compound; space group; experimental value; functional; result
CuSe; Pa-3; CuSe (P63/mmc): density = 5.99 g/cm³ (298 K), cohesive energy = 603 kJ/mol (heats of formation); r²SCAN+rVV10; "density 6.50 g/cm^3; cohesive energy 3.52 eV/atom"
cubic Cs3Sb; -; Cs3Sb (alloy, Fd-3m): band gap = 1.6 eV (300 K); DFT-HSE06; calculated E_g^dir 1.76 eV